crystal & symmetry & case & functional & remark & atomic volume [Å3/atom] & experimental value \\
\hline
L12 VPd$_3$ & - & under biaxial strain of +0.5% in the (001) plane & r2SCAN-L & - & 14.9 & unstrained VPd3 (I4/mmm): volume 14.34 Å³/atom (diffraction) \\
hexagonal CsTe & P$\bar{6}$2m & P = 0.5 GPa & DFT (r2SCAN) & - & 52.6 & - \\
hexagonal CsHgNO$_3$Cl$_2$ & P6$_3$/mmc & - & SG4 & doubtful: it relaxed to a cell whose proportions differ from the given one's by over 8% & 23.3 & - \\
trigonal SnMo$_2$Se$_8$ & P$\bar{3}$m1 & - & rVV10 & - & 29.7 & - \\